Simulation summary

Calculations on Sn2MnHf6 [P-62m, No. 189] with DFT-LDA yield a density of states within about 0.4 eV of the Fermi energy of 0.909 states/eV per atom.
Calculations on the V_Se⁰ defect (next to 1 Cd and 3 Hg) in Hg2Cd2SSe3 [R3m, No. 160] (32-atom supercell, referenced to the pure elements) with r2SCAN meta-GGA yield a ΔE_f of 2.19 eV.
Calculations on the V_Nb⁰ defect in Mo3Nb2 [R-3m, No. 166] (35-atom supercell) with HSE06 hybrid DFT yield a density of states within about 0.4 eV of the Fermi energy of 0.559 states/eV per atom.
With vdW-DF2, we obtain for Ga2Sc4CN [P-3m1, No. 164] a density of states within about 0.4 eV of the Fermi energy of 0.522 states/eV per atom.
Calculations on the Ag_Sr defect in WCa2SrN4 [Pmn2_1, No. 31] (1/4 substitution) with GGA-PBEsol yield a net spin magnetic moment per cell of 1 μ_B and a maximum site-projected spin moment of 0.163 μ_B.
Calculations on Sn2VHfO8 [Immm, No. 71] with vdW-DF2 yield a B_0 of 177 GPa.
With HISS, we obtain for CaSrNCl (11-20) [R3m, No. 160] (slab thickness = 11.2 Å) a calculated band gap of 2.12 eV.
Calculations on Al2Ag2La [I4/mmm, No. 139] with r2SCAN meta-GGA yield a calculated band gap of 0.00 eV.
With GGA-PBEsol, we obtain for Cd2Zn2Fr4Sb3As [Imm2, No. 44] an enthalpy of formation of -0.29 eV per atom.
Calculations on Ni8PtCo2 [C2/m, No. 12] with GGA-PBEsol yield a lowest optical phonon frequency at Γ (imaginary shown as negative) of 132.9 cm^-1.
Calculations on a neutral Pb-on-In antisite in a sheet of In2PbF4 (28-atom cell, from the pure elements) with r2SCAN meta-GGA yield a ΔE_f of 1.57 eV.
With optB86b-vdW, we obtain for an isolated sheet of OsKOBr4 a density of states within about 0.4 eV of the Fermi energy of 0.721 states/eV per atom.
With HSE06 hybrid DFT, we obtain for the V_Y⁰ defect (site 3 of 3) in Y3LaO6 [R3, No. 146] (70-atom supercell) a calculated largest energy gap near the Fermi level of 3.586 eV, a calculated E_gap (HOMO-LUMO) of 1.964 eV, a net spin magnetic moment per cell of 3 μ_B and a maximum site-projected spin moment of 0.711 μ_B.
Calculations on Cr3Zn2O8 (100) [C2/m, No. 12] (slab thickness = 9.5 Å) with PBEsol+DMFT yield a largest long-lived d-shell local moment in the paramagnetic state of 2.013 μ_B and a maximum equal-time d-shell moment of 2.369 μ_B.
Calculations on the Ge_As defect (3-fold site) in Ga2B3N3As2 [Cm, No. 8] (dopant: Ge, 25%) with GGA-PBEsol yield a density of states within about 0.4 eV of the Fermi energy of 0.073 states/eV per atom.
Calculations on Er substituting for Ta in TaTe4 [C2/c] (1 in 6) with PET-OMat-S (machine-learned potential) yield a substitution energy E_sub of -1.76 eV.
Calculations on the (100) surface of SrO2 [Immm] (10.5 Å film) with r2SCAN+D3(BJ)-ATM yield a calculated lowest direct band-gap energy E_dir of 2.324 eV.
Calculations on AgYTe2 [P-42_1m, No. 113] with WC (remark: doubtful: it includes the strain energy of another functional's geometry) yield an enthalpy of formation of -0.90 eV per atom.
Calculations on VYO4 [I4_1/amd, No. 141] with r2SCAN meta-GGA yield a calculated largest energy gap near the Fermi level of 3.325 eV and a calculated E_gap (HOMO-LUMO) of 3.325 eV. As measured, it has a band gap of 3.78 eV (optical absorption).
Calculations on BiSb3P4S4 [P1] with mTASK yield an effective mass of electrons of 0.39 m_e.
Calculations on a neutral Ti vacancy in Ti2TaAl9 [Fmmm] (36-atom cell) with OFR2 yield a density of states within about 0.4 eV of the Fermi energy of 0.349 states/eV per atom.
With GGA-PBEsol, we obtain for a (100)-oriented film of TlHF2 (thickness t ≈ 9 Å (ordered-cell indices), Br substitution at the outermost F sites) a CBM depth below vacuum of 4.66 eV.
With r2SCAN meta-GGA, we obtain for the Ni_Rh defect in RhNaSe2 [R-3m, No. 166] (1/7 substitution) a substitution energy E_sub of 0.79 eV.
Calculations on AgH2SO5 [P-1, No. 2] with HSE06 hybrid DFT yield a calculated E_gap (HOMO-LUMO) of 0.000 eV.